When AlInSe2 (R3m) is calculated with PET-OMAD-S (machine-learned potential), the incompressibility is 49 GPa.
We ran SevenNet-l3i5 (machine-learned potential) on Pd2AuIn4 (C2/m, No. 12) and found that its incompressibility is 73 GPa.
We ran Stillinger-Weber (force field) on ordered Cd0.75Hg0.25Se0.5Te0.5 (Amm2, No. 38) and found that its incompressibility is 47 GPa.
When Sn3ZnS4 (Pm-3m) is calculated with DFT-PBEsol, the incompressibility is 65 GPa.
When Li2MgSiS2Te2 (C2, No. 5) is calculated with PET-OMat-S (machine-learned potential), the incompressibility is 34 GPa.
We ran DFT-PBEsol on CoPtAgCu (Pmm2, No. 25) and found that its incompressibility is 184 GPa.
We ran rVV10 on C7H6ClN3O4S2 (P1) (remark: doubtful: the cell isn't fully relaxed) and found that its incompressibility is 20 GPa.
When Sr2Mo2NO5 (P4/mmm, No. 123) is calculated with MACE-MPA-0 (machine-learned potential), the incompressibility is 147 GPa.
In the lab, HfGeO4 (I41/a) shows a bulk modulus of 242 GPa (high-pressure angle-dispersive powder X-ray diffraction). When hafnium germanate (HfGeO4) (I-4m2, No. 119) (lattice fixed to that of TiGeO4) is calculated with DFT-r2SCAN, the incompressibility is 298 GPa.
When EuMgBi2 (I4/mmm, No. 139) is calculated with SevenNet-0 (machine-learned potential), the incompressibility is 24 GPa.
When Hf5Ru3 (P4/mmm) (on the lattice of Ti5Ru3) is calculated with PET-OMAD-S (machine-learned potential), the incompressibility is 335 GPa.
When infinite-layer SrCuO2 (P4/mmm) is calculated with DFT-PBEsol, the incompressibility is 123 GPa.
We ran rigid-ion Morse (force field) on Ba2TiSnO6 (P4/mmm, No. 123) and found that its incompressibility is 158 GPa.
We ran DFT-r2SCAN on Mg6AgGa2 (P-62m, No. 189) (lattice fixed to that of Mg6CuGa2) and found that its incompressibility is 62 GPa.
We ran r²SCAN+D3(BJ) on SiSSe (P2, No. 3) (lattice fixed to that of GeSSe) and found that its incompressibility is 24 GPa.
When RuCu2Al4 (Cmmm, No. 65) is calculated with DFT-PBEsol, the incompressibility is 140 GPa.